Crystal  Space group  Case  Theory  Remark  Result  observed
Ba4SeTe3  Pmmm  Sb substituting for Te (site 2 of 2), 1 in 12  HSE06  -  calculated widest band gap in the vicinity of the Fermi level 1.069 eV; calculated gap between the highest occupied and lowest unoccupied levels 0.735 eV; total spin moment per cell 1 Bohr magnetons; maximum local spin moment 0.600 Bohr magnetons  -
orthorhombic Mn-Ir compound MnIr$_{5}$  Cmmm  (010) facet, 11.4 Å thick layer  HSE06  -  net magnetization 0.43 Bohr magnetons per atom  -
NiAs-type BaO  P6$_{3}$/mmc  rubidium incorporated on the barium sublattice, 1 out of 18  HSE06  -  calculated widest band gap in the vicinity of the Fermi level 3.881 eV; calculated gap between the highest occupied and lowest unoccupied levels 0.000 eV; total spin moment per cell 1 Bohr magnetons; maximum local spin moment 0.078 Bohr magnetons  undoped BaO (Fm-3m): band gap 4.2 eV (single crystal)
tetragonal Mn-Au-Zn compound MnAuZn$_{2}$  I-4m2  (100) facet, 8.0 Å thick layer  PET-OMat-S (machine-learned potential)  -  surface energy 1.09 J/m²  -
rhombohedral InVCGe  R3m  freestanding sheet, thickness of 2 layers  r2SCAN+rVV10  doubtful  electron work function 3.97 eV  -
tetragonal ordered W$_{0.5}$Mo$_{2.5}$Al  P-4m2  neutral molybdenum on the aluminum site, 32-atom cell, chemical potentials of the pure elements  PBEsol  -  formation enthalpy 1.77 eV  -
monoclinic Co-Ni-Cu compound Co$_{4}$Ni$_{8}$Cu  C2/m  (100) facet, 11.6 Å thick layer  PBEsol  -  electron work function 4.60 eV  -
tetragonal Ag-Cu-Al compound Ag$_{3}$CuAl$_{3}$  I4mm  -  vdW-DF-cx  -  density of states within about 0.2 eV of the Fermi energy 0.281 states/eV per atom  -
chalcopyrite AgAlSe$_{2}$  -  -  LDA  -  calculated widest band gap in the vicinity of the Fermi level 1.050 eV; calculated gap between the highest occupied and lowest unoccupied levels 1.050 eV  band gap 2.55 eV
trigonal Sn$_{2}$Pt$_{3}$S$_{2}$Se$_{8}$  P3m1  phosphorus incorporated on the sulfur sublattice (next to 3 Pt), 1 out of 6  HSE06+D3(BJ)  -  density of states within about 0.4 eV of the Fermi energy 0.092 states/eV per atom  -
tetragonal LiAgMoO$_{4}$ (lithium silver molybdenum oxide)  I-4  -  HSE06  -  E$_{form}$ -1.67 eV/atom  -
rhombohedral NiTe (nickel telluride)  R3m  (11-20) facet, 15.5 Å thick layer  PBEsol  -  electron work function 4.64 eV  -